* CuAu-ordered CuInTe2 in P-4m2: r²SCAN atomic volume 30.4 Å³/atom; vs experimental value: CuInTe2 (I-42d): volume = 29.33 Å³/atom (diffraction)
* HfW$_{2}$O$_{8}$ (hafnium tungstate) in #12: HSE06 atomic volume 16.9 Å³/atom
* KSrBi in #62: r²SCAN+rVV10 formation energy from the elements -0.88 eV per atom
* Cu2ZnSnSeS3 in P1, (110) surface: r²SCAN (remark: may be polar) surface energy σ 0.49 J m-2